DFT results

SnRuSr₂O₆ (#87), at 5 GPa
functional: optB88-vdW
DOS within ~0.2 eV of EF: 0.507 states/eV per atom
electron spin polarization in an energy window around EF: -99.67 %
largest single-site spin moment (m_max): 1.372 μB

ordered Ga₀.₅Al₀.₅As₀.₅Sb₀.₅ (#156)
functional: r²SCAN
remark: without LO-TO splitting
highest optical phonon frequency at Γ: 325 1/cm

ordered Hg₀.₅Zn₀.₅S (#8)
functional: PBE
theoretical minimum direct band gap: 0.476 eV

ordered Ge₁.₅Si₁.₅N₄ (#174), [0001] axis strained uniaxially by +0.5%
functional: HSE06@PBE
theoretical Eg: 4.72 eV

calcite-type FeBO3 (R-3c)
functional: CHGNet 0.3.0 (machine-learned potential)
remark: not the ground state; without LO-TO splitting
highest optical phonon frequency at Γ: 1042 1/cm

HfFe₂CaO₆ (#155), at 3 GPa
functional: PBEsol
relative change in volume ΔV/V0: -1.782 %

Hg₆S₅Se (#156), lattice fixed to that of Cd₆S₅Se
functional: HSE06
theoretical Eg: 0.16 eV

CuI (copper(I) iodide), isolated sheet, εyy = +3%, other strain components zero, y in-plane and ⊥ shortest lattice vector
functional: PBE
E_vac − E_VBM: 4.76 eV

ordered Ge₀.₉Si₀.₁ (#160), (0001) biaxial strain, ε = -2.4%
functional: PET-OMAD-S (machine-learned potential)
average volume per atom: 21.7 A^3/atom

Ga2SeS (P63mc)
functional: LDA
average volume per atom: 22.2 A^3/atom

In₃Pd₅ (#55), (010) biaxial strain, ε = -1%
functional: PET-OMat-S (machine-learned potential)
strain energy per atom: 2.009 meV per atom
half-trace of the in-plane stress tensor (compression negative): -1.887 GPa

BaNi₂GeIn (#107)
functional: WC
DOS within ~0.2 eV of EF: 0.570 states/eV per atom

Se (selenium) (#152), (0001) biaxial strain, ε = +1%
functional: PBE+D3(BJ)
remark: doubtful
static dielectric constant κ: 23.5
measured: unstrained Se (trigonal, P3121): static permittivity = 8.5

Co₂Mn (#164)
functional: PW91
DOS within ~0.2 eV of EF: 1.477 states/eV per atom
average Fermi velocity: 2.979 10⁵ m/s

WS₂ (tungsten disulfide) (#194), [112̄0] axis strained uniaxially by -1%
functional: LDA
lowest optical phonon frequency at Γ (imaginary shown as negative): 32.08 1/cm

LiAg2Al (Fm-3m), on the lattice of LiAg2In
functional: PBEsol
DOS within ~0.2 eV of EF: 0.294 states/eV per atom
average Fermi velocity: 11.64 10⁵ m/s
polarization-averaged intraband plasma energy: 7.912 eV
product of resistivity and electron mean free path, averaged over directions: 9.386 10⁻¹⁶ Ω m²

NiCo₂Fe (#123), (001)-plane biaxial strain: +3.6%, cell clamped out of plane
functional: EAM (force field)
strain energy per atom: 27.36 meV per atom
half-trace of the in-plane stress tensor (compression negative): 9.901 GPa

VHf₄C₅ (#166)
functional: PBE
average volume per atom: 11.8 A^3/atom

La₂ZnP₂Te (#187)
functional: PBE
lowest optical phonon frequency at Γ (imaginary shown as negative): 36.07 1/cm
relative permittivity εr (electronic contribution, averaged over directions): 8.229

LaCuOSe (lanthanum copper oxyselenide) (#129), [100] axis strained uniaxially by -1%
functional: HSE06
theoretical minimum direct band gap: 2.672 eV
measured: unstrained LaCuOSe (P4/nmm): band gap = 2.8 eV (powder, diffuse reflectance absorption edge)

TiMo (Cmmm), -0.5% uniaxial strain along [010]
functional: EAM (force field)
remark: doubtful: it relaxed to a cell whose proportions differ from the given one's by over 8%; without LO-TO splitting
highest optical phonon frequency at Γ: 294 1/cm

ordered Ta₀.₅Nb₀.₅Co₂ (#187), (0001)-plane biaxial strain: +1.6%, cell clamped out of plane
functional: PBE
mean distance to the closest neighbouring atom: 2.519 Å
minimum distance from Ta to its nearest neighbors: 2.778 Å
longest Ta–neighbour distance in the first coordination sphere: 2.960 Å

CoCl₂ (cobalt chloride), isolated sheet, uniaxial Δa/a0 = -0.75%, with a the shortest lattice vector
functional: PBEsol
largest single-site spin moment (m_max): 2.466 μB
strain energy per atom: 0.053 meV per atom
σ2D (uniaxial, tensile positive): -0.053 N/m

CuAgLi (#74)
functional: PBE
average volume per atom: 16.6 A^3/atom

ReWTe₄ (#11)
functional: PET-OMAD-S (machine-learned potential)
remark: doubtful: it includes the strain energy of another functional's geometry
enthalpy of formation: -0.01 eV per atom

GaIn₂N₃ (#8)
functional: LDA
remark: doubtful: it includes the strain energy of another functional's geometry
configurational energy (Imm2 ordering taken as zero): 12.00 meV per atom

TiSiO₄ (titanium orthosilicate) (#3)
functional: r²SCAN
minimum distance from O to its nearest neighbors: 1.616 Å
longest O–neighbour distance in the first coordination sphere: 1.818 Å

PdCoFe₂ (#123), under uniaxial strain of +1.6% in the [100] direction, other dimensions fixed
functional: PBE
mean distance to the closest neighbouring atom: 2.527 Å
minimum distance from Fe to its nearest neighbors: 2.468 Å
longest Fe–neighbour distance in the first coordination sphere: 3.011 Å

AuGaSe2 (P3m1)
functional: PBEsol
average volume per atom: 25.1 A^3/atom

ordered In₀.₅Ga₀.₅Se₀.₂₅Te₀.₇₅ (#25)
functional: vdW-DF2
theoretical Eg: 0.00 eV

WHfO₅ (#38), lattice fixed to that of TiWO₅
functional: PW91
DOS within ~0.2 eV of EF: 0.087 states/eV per atom

ordered Sn₀.₁Si₀.₄Ge₀.₅ (#160), (112̄0) biaxial strain, ε = +2%
functional: PBE
strain energy per atom: 7.896 meV per atom
half-trace of the in-plane stress tensor (compression negative): 2.652 GPa